First-principles data

In the lab, In0.5Al0.5P (zincblende random alloy, F-43m) shows a smallest direct gap of 2.6 eV (film, low-temperature optical absorption). At the DFT-PBEsol level, CuPt-ordered InAlP2 (R3m) shows a calculated widest gap near the Fermi level of 1.273 eV and a calculated gap between filled and empty levels of 1.273 eV.

According to hybrid DFT (HSE06), the (001) facet of RbFeS₂ (C2/c) (4.8 Å thick) (remark: doubtful: this k-mesh is coarse for a metal) has an electron affinity of 4.37 eV.

When Te (A8, P3121) is measured, the work function is 4.76 eV (photoelectric). According to DFT (LDA), the (111) surface of Te (Pm-3m) (10.9 Å film) (remark: doubtful) has a work function of 5.46 eV.

At the DFT (LDA) level, the (001) facet of Ni (21.1 Å thick) (remark: doubtful) shows a density of states at the Fermi level of 1.873 states/eV per atom.

According to DFT-PBE, Mg₄Ag₅Cd (P4/mmm) has a density of states within about 0.4 eV of the Fermi level of 0.283 states/eV per atom.

At the hybrid DFT (HSE06) level, Si substituting for C in a sheet of C (5.56% Si) (remark: doubtful: the k-mesh, or the interpolation on it, may be too coarse) shows a calculated widest gap near the Fermi level of 0.204 eV and a calculated gap between filled and empty levels of 0.204 eV.

At the PBEsol+D3 level, a sheet of In6Se3Te2S (Cm) (2 layers) (remark: doubtful) shows an electron affinity of 4.39 eV.

At the revPBE+D3(BJ) level, La₃AlC (Pm3̄m) shows a density of states within about 0.4 eV of the Fermi level of 0.706 states/eV per atom.

At the DFT (r2SCAN) level, the (010) facet of Fe₃CoPtNi (Amm2) (5.6 Å thick) shows a density of states within about 0.2 eV of the Fermi level of 0.842 states/eV per atom, a spin polarisation near the Fermi level of -63.04 % and a largest spin moment on one atom of 3.263 μB.

At the DFT (r2SCAN) level, Ga₂Al₂SiGeO₁₀ (P1) (remark: doubtful) shows a hole mass (harmonic mean over directions) of 2.767 m_e.

At the r2SCAN+rVV10 level, a neutral W vacancy (V_{W}) in TaWSe₄ (P6̄m2) (24 atoms per supercell, pure elements as reference) (remark: doubtful: it includes the strain energy of another functional's geometry) shows a formation energy of 4.83 eV.

According to PBE+SOC, the (010) facet of GaAl₂PAs₂ (Imm2) (12.0 Å thick) has an electron affinity of 4.13 eV.

According to RPBE, the (101) facet of SrCu₂As₂ (I4/mmm) (3.9 Å thick) has a density of states within about 0.2 eV of the Fermi level of 0.339 states/eV per atom.

At the DFT (r2SCAN) level, a neutral Hf vacancy (V_{Hf}) (site 3 of 3) in Hf₃ZrC₂N₂ (Pmm2) (simulation box of 32 atoms) shows a density of states within about 0.4 eV of the Fermi level of 0.147 states/eV per atom.

According to hybrid DFT (HSE06), a neutral S vacancy (V_{S}) in a sheet of WS₂ (simulation box of 36 atoms) has a calculated widest gap near the Fermi level of 1.890 eV and a calculated gap between filled and empty levels of 1.890 eV.

In the lab, LiF (Fm-3m) shows an ionisation energy of 12.3 eV (approximate; called work function, vacuum level to valence band top). According to HSE06@PBE, the (110) facet of LiF (4.3 Å thick) has an ionization energy of 8.66 eV.

According to DFT (r2SCAN), CsH2PO4 (P21/m) has a mean distance from P to its 4 nearest neighbours of 1.544 Å.

At the TPSS level, Sn substituting for As (site 1 of 3) in In2Ga2PAs3 (R3m) (1 in 12) (remark: doubtful: the moment doesn't fit the electron count, so bands are partly filled on this k-mesh) shows a net spin moment of the cell of 0.630 μB and a largest spin moment on one atom of 0.148 μB.

At the DFT (r2SCAN) level, the (0001) facet of hcp Li (15.0 Å thick) shows a density of states within about 0.2 eV of the Fermi level of 0.473 states/eV per atom.

In experiments on Rb3Sb (P63/mmc), the ionisation energy is 2.2 eV (film, effective photoemission threshold of photocathode). According to HSE06@PBE, the (0001) facet of hexagonal Rb₃Sb (P6₃/mmc) (11.1 Å thick) has an ionization energy of 2.44 eV.

According to PET-OMat-S+D3(BJ) (machine-learned potential), a neutral Pt-on-Zr antisite defect (Pt_{Zr}) in ZrPtSi (Pnma) (24 atoms per supercell, pure elements as reference) has a formation energy of 2.53 eV.

At the DFT-PBE level, Cd₂PbO₄ (I4/mmm) shows a formation energy of -0.60 eV/atom.

At the DFT (r2SCAN) level, a neutral Cl vacancy (V_{Cl}) (4-fold site) in Ba₂BiSbO₄Cl₂ (Amm2) (simulation box of 30 atoms) shows a net spin moment of the cell of 1.001 μB and a largest spin moment on one atom of 0.045 μB.

At the PET-OMAD-S (machine-learned potential) level, Si replacing As (Si_{As}) in TaNbAsP (Imm2) (substituted fraction x = 1/9) shows a substitution energy of 0.53 eV.